Compound; Space group; Case; Functional; Remark; Result; experimental value
chalcopyrite silver gallium selenide; -; -; DFT-r2SCAN; -; atomic volume 25 Å3/atom; volume 24.26 Å³/atom (diffraction)
SSeV; P3m1; (0001) biaxial strain, ε = +0.8%; PBE+D3(BJ); doubtful; "electronic density of states near the Fermi level (within about 0.2 eV) 0.628 states/eV per atom; highest spin moment of any atom 0.533 Bohr magnetons"; -
Cd3SSe3Zn; Pm; (001) biaxial strain, ε = +2.4%; PET-OMat-S (machine-learned potential); -; "strain energy 7.294 meV atom⁻¹; average in-plane stress (tensile positive) 1.770 GPa"; -
CHf3N3Zr; Pm; under uniaxial strain of +2.4% in the [100] direction, other dimensions fixed; DFT-PBEsol; -; "electronic density of states near the Fermi level (within about 0.2 eV) 0.269 states/eV per atom; strain energy 11.29 meV atom⁻¹; σ_uniaxial (tensile > 0) 13.00 GPa"; -
Cr2GeI2Pb; -; nanosheet, in-plane strain: +1.5%, biaxial; DFT-PBEsol; doubtful; E_vac − EF 4.6 eV; -
HfO9Sr3Ti2; P4/mmm; P = 12 GPa; r2SCAN0; -; theoretical Eg 4.5 eV; -
HfZr3Se8; P-43m; -; DFT-r2SCAN; -; E_form -1.3 eV/atom; -
In3GaBi4; P-43m; -; DFT-r2SCAN; -; theoretical Eg 0.0 eV; -